Formula & Symmetry & System & Functional & Remark & Result & experiment \\
\hline
RuPt₄NiSi₄ & Amm2, #38 & - & PET-OMat-S (machine-learned potential) & - & VRH shear modulus G 61.31 GPa; Young's modulus (Voigt–Reuss–Hill average) 166.1 GPa; Voigt-Reuss-Hill Poisson ratio ν_VRH 0.354; longitudinal wave velocity of the polycrystalline aggregate 4.744 km s⁻¹; shear sound speed (polycrystalline) 2.254 km s⁻¹; Debye temperature from elastic constants 309.7 K & - \\
Sr₂ZnGeN & P2₁/m, #11 & - & PET-OMat-S (machine-learned potential) & - & VRH shear modulus G 27.86 GPa; Young's modulus (Voigt–Reuss–Hill average) 69.37 GPa; Voigt-Reuss-Hill Poisson ratio ν_VRH 0.245; longitudinal wave velocity of the polycrystalline aggregate 4.247 km s⁻¹; shear sound speed (polycrystalline) 2.468 km s⁻¹; Debye temperature from elastic constants 283.6 K & - \\
InScCl₆ & C2, #5 & - & rev-vdW-DF2 & - & VRH shear modulus G 8.48 GPa; Young's modulus (Voigt–Reuss–Hill average) 21.62 GPa; Voigt-Reuss-Hill Poisson ratio ν_VRH 0.274 & - \\
InBiS₂ & P2/c, #13 & - & PET-MAD-S 1.6 (machine-learned potential) & - & VRH shear modulus G 26.11 GPa; Young's modulus (Voigt–Reuss–Hill average) 68.38 GPa; Voigt-Reuss-Hill Poisson ratio ν_VRH 0.310; longitudinal wave velocity of the polycrystalline aggregate 3.860 km s⁻¹; shear sound speed (polycrystalline) 2.027 km s⁻¹; Debye temperature from elastic constants 229.8 K & - \\
WCu₃Ni₄ & I4/mmm, #139 & - & MACE-MPA-0 (machine-learned potential) & - & VRH shear modulus G 76.90 GPa; Young's modulus (Voigt–Reuss–Hill average) 200.9 GPa; C11 255.0 GPa; C12 142.1 GPa; C13 143.9 GPa; C33 199.0 GPa & - \\
Ta₃W₄ & R3m, #160 & - & SevenNet-0 (machine-learned potential) & - & VRH shear modulus G 48.66 GPa; Young's modulus (Voigt–Reuss–Hill average) 137.9 GPa; C11 348.8 GPa; C12 252.1 GPa; C13 236.5 GPa; C33 356.5 GPa & - \\
Na2LiGaF6 & Fm-3m & - & PET-MAD-S 1.6 (machine-learned potential) & - & VRH shear modulus G 35.46 GPa; Young's modulus (Voigt–Reuss–Hill average) 89.48 GPa; C11 108.1 GPa; C12 39.77 GPa; C44 36.34 GPa; Voigt-Reuss-Hill Poisson ratio ν_VRH 0.262 & - \\
Hf₄FeGa & P4/mcc, #124 & - & SevenNet-0 (machine-learned potential) & - & VRH shear modulus G 25.99 GPa; Young's modulus (Voigt–Reuss–Hill average) 72.54 GPa; C11 141.5 GPa; C12 106.5 GPa; C13 96.59 GPa; C33 161.4 GPa & - \\
Ca₃Au₂Zn₂Sb₄ & P3̄m1, #164 & - & PET-MAD-S 1.6 (machine-learned potential) & - & VRH shear modulus G 22.77 GPa; Young's modulus (Voigt–Reuss–Hill average) 59.36 GPa; C11 106.4 GPa; C12 50.38 GPa; C13 24.97 GPa; C33 64.67 GPa & - \\
MgPtAu₆ & I4/mmm, #139 & - & MACE-MPA-0 (machine-learned potential) & - & VRH shear modulus G 28.56 GPa; Young's modulus (Voigt–Reuss–Hill average) 79.84 GPa; C11 158.2 GPa; C12 117.9 GPa; C13 116.3 GPa; C33 153.2 GPa & - \\
Li₂CuIn & F4̄3m, #216 & - & MACE-MPA-0 (machine-learned potential) & - & VRH shear modulus G 27.01 GPa; Young's modulus (Voigt–Reuss–Hill average) 67.06 GPa; C11 62.81 GPa; C12 33.43 GPa; C44 40.57 GPa; Voigt-Reuss-Hill Poisson ratio ν_VRH 0.241 & - \\
HgS & I-4m2 & - & r2SCAN & - & VRH shear modulus G 14.59 GPa; Young's modulus (Voigt–Reuss–Hill average) 40.42 GPa; C11 83.72 GPa; C12 38.40 GPa; C13 53.49 GPa; C33 68.43 GPa & - \\
MnAu₃Al & P2₁/m, #11 & - & SevenNet-0 (machine-learned potential) & - & VRH shear modulus G 11.60 GPa; Young's modulus (Voigt–Reuss–Hill average) 33.75 GPa; Voigt-Reuss-Hill Poisson ratio ν_VRH 0.454; longitudinal wave velocity of the polycrystalline aggregate 3.225 km s⁻¹; shear sound speed (polycrystalline) 0.932 km s⁻¹; Debye temperature from elastic constants 123.7 K & - \\
IrCoNiSi6 & Imm2 & - & MACE-MPA-0 (machine-learned potential) & - & VRH shear modulus G 45.35 GPa; Young's modulus (Voigt–Reuss–Hill average) 125.0 GPa; Voigt-Reuss-Hill Poisson ratio ν_VRH 0.378; longitudinal wave velocity of the polycrystalline aggregate 6.044 km s⁻¹; shear sound speed (polycrystalline) 2.678 km s⁻¹; Debye temperature from elastic constants 373.7 K & - \\
Sc₃SiCP₂N & Pm, #6 & - & MACE-MPA-0 (machine-learned potential) & - & VRH shear modulus G 38.87 GPa; Young's modulus (Voigt–Reuss–Hill average) 103.5 GPa; Voigt-Reuss-Hill Poisson ratio ν_VRH 0.332; longitudinal wave velocity of the polycrystalline aggregate 6.829 km s⁻¹; shear sound speed (polycrystalline) 3.425 km s⁻¹; Debye temperature from elastic constants 456.6 K & - \\
CuHg₂AlSe₄ & Cm, #8 & - & PET-OMAD-S (machine-learned potential) & - & VRH shear modulus G 17.63 GPa; Young's modulus (Voigt–Reuss–Hill average) 47.49 GPa; Voigt-Reuss-Hill Poisson ratio ν_VRH 0.347; longitudinal wave velocity of the polycrystalline aggregate 3.332 km s⁻¹; shear sound speed (polycrystalline) 1.613 km s⁻¹; Debye temperature from elastic constants 185.2 K & - \\
BeHg₂Te₃ & Cmc2₁, #36 & - & PET-OMAD-S+D3(BJ) (machine-learned potential) & - & VRH shear modulus G 18.63 GPa; Young's modulus (Voigt–Reuss–Hill average) 49.81 GPa; Voigt-Reuss-Hill Poisson ratio ν_VRH 0.337; longitudinal wave velocity of the polycrystalline aggregate 3.132 km s⁻¹; shear sound speed (polycrystalline) 1.555 km s⁻¹; Debye temperature from elastic constants 170.1 K & - \\
Sc₂Rh₄Ag₂B & I4/mmm, #139 & - & MACE-MPA-0 (machine-learned potential) & - & VRH shear modulus G 45.36 GPa; Young's modulus (Voigt–Reuss–Hill average) 123.3 GPa; C11 231.1 GPa; C12 75.31 GPa; C13 123.9 GPa; C33 207.6 GPa & - \\
Ag₂PdSn & P3m1, #156 & - & PET-OMat-S (machine-learned potential) & - & VRH shear modulus G 14.80 GPa; Young's modulus (Voigt–Reuss–Hill average) 41.71 GPa; C11 83.77 GPa; C12 64.68 GPa; C13 72.40 GPa; C33 128.3 GPa & - \\
CSe₂ & P4₂/mnm, #136 & at 0.5 GPa & PBEsol+D3(BJ) & - & VRH shear modulus G 5.82 GPa; Young's modulus (Voigt–Reuss–Hill average) 15.77 GPa; Voigt-Reuss-Hill Poisson ratio ν_VRH 0.355 & - \\
Mg₃Cu₄Al & I4/mmm, #139 & - & PET-MAD-S 1.6 (machine-learned potential) & - & VRH shear modulus G 44.37 GPa; Young's modulus (Voigt–Reuss–Hill average) 113.3 GPa; C11 172.8 GPa; C12 10.24 GPa; C13 71.40 GPa; C33 109.1 GPa & - \\
AgBiOSe & P4/nmm & - & SevenNet-l3i5 (machine-learned potential) & - & VRH shear modulus G 20.57 GPa; Young's modulus (Voigt–Reuss–Hill average) 56.25 GPa; C11 116.7 GPa; C12 61.37 GPa; C13 49.03 GPa; C33 91.06 GPa & - \\
NpIr₂Ge₂ & I4/mmm, #139 & - & SevenNet-l3i5 (machine-learned potential) & - & VRH shear modulus G 30.49 GPa; Young's modulus (Voigt–Reuss–Hill average) 84.90 GPa; C11 181.4 GPa; C12 124.1 GPa; C13 89.59 GPa; C33 213.6 GPa & - \\
SnGeSe4 & P-42c & - & MACE-MPA-0 (machine-learned potential) & - & VRH shear modulus G 8.62 GPa; Young's modulus (Voigt–Reuss–Hill average) 22.37 GPa; C11 30.77 GPa; C12 7.09 GPa; C13 16.47 GPa; C33 24.35 GPa & - \\
FePd₅ & R32, #155 & - & PET-OMat-S (machine-learned potential) & - & VRH shear modulus G 48.51 GPa; Young's modulus (Voigt–Reuss–Hill average) 129.2 GPa; C11 201.5 GPa; C12 112.0 GPa; C13 72.84 GPa; C33 229.4 GPa & - \\
CaNiF₅ & Immm, #71 & - & SevenNet-0 (machine-learned potential) & doubtful: it relaxed to a cell whose proportions differ from the given one's by over 8% & VRH shear modulus G 23.18 GPa; Young's modulus (Voigt–Reuss–Hill average) 61.93 GPa; highest phonon frequency at q = 0 for the cell used in the calculation 454.1 cm-1; Voigt-Reuss-Hill Poisson ratio ν_VRH 0.336; longitudinal wave velocity of the polycrystalline aggregate 5.486 km s⁻¹; shear sound speed (polycrystalline) 2.726 km s⁻¹ & - \\
AgInTeSe & Pc, #7 & P1 order with 50% unlike pairs & MACE-MPA-0 (machine-learned potential) & - & VRH shear modulus G 11.70 GPa; Young's modulus (Voigt–Reuss–Hill average) 31.79 GPa; highest phonon frequency at q = 0 for the cell used in the calculation 177.9 cm-1; energy relative to the ordered I212121 structure 3.580 meV per atom; Voigt-Reuss-Hill Poisson ratio ν_VRH 0.359; longitudinal wave velocity of the polycrystalline aggregate 3.094 km s⁻¹ & - \\
Ca₅PdCd₄ & P4/mmm, #123 & - & PET-OMAD-S (machine-learned potential) & - & VRH shear modulus G 19.69 GPa; Young's modulus (Voigt–Reuss–Hill average) 50.73 GPa; C11 58.39 GPa; C12 30.86 GPa; C13 31.99 GPa; C33 53.05 GPa & - \\
CaK2I4 & C2/m & on the lattice of CaTl2I4 & PET-MAD-S 1.6 (machine-learned potential) & - & VRH shear modulus G 8.09 GPa; Young's modulus (Voigt–Reuss–Hill average) 19.81 GPa; Voigt-Reuss-Hill Poisson ratio ν_VRH 0.224; longitudinal wave velocity of the polycrystalline aggregate 2.543 km s⁻¹; shear sound speed (polycrystalline) 1.517 km s⁻¹; Debye temperature from elastic constants 143.6 K & - \\
Cr₂PtB₂ & Immm, #71 & - & MACE-MPA-0 (machine-learned potential) & not the ground state; doubtful: the cell is unstable against strain in DFT & VRH shear modulus G 75.08 GPa; Young's modulus (Voigt–Reuss–Hill average) 203.9 GPa; Voigt-Reuss-Hill Poisson ratio ν_VRH 0.358; longitudinal wave velocity of the polycrystalline aggregate 5.706 km s⁻¹; shear sound speed (polycrystalline) 2.685 km s⁻¹; Debye temperature from elastic constants 414.5 K & - \\
AgInTe₂ & P2₁, #4 & - & SevenNet-l3i5 (machine-learned potential) & - & VRH shear modulus G 10.38 GPa; Young's modulus (Voigt–Reuss–Hill average) 28.30 GPa; highest phonon frequency at q = 0 for the cell used in the calculation 174.6 cm-1; energy relative to the ordered Pna21 structure 25.20 meV per atom; Voigt-Reuss-Hill Poisson ratio ν_VRH 0.363; longitudinal wave velocity of the polycrystalline aggregate 2.926 km s⁻¹ & AgInTe2 (I-42d): longitudinal speed of sound = 3.125 km/s (polycrystal, 295 K, ultrasonic pulse-echo) \\
Ru₃RhNiAl₅ & P4mm, #99 & - & SevenNet-l3i5 (machine-learned potential) & - & VRH shear modulus G 52.76 GPa; Young's modulus (Voigt–Reuss–Hill average) 144.9 GPa; C11 298.2 GPa; C12 144.3 GPa; C13 143.3 GPa; C33 260.7 GPa & - \\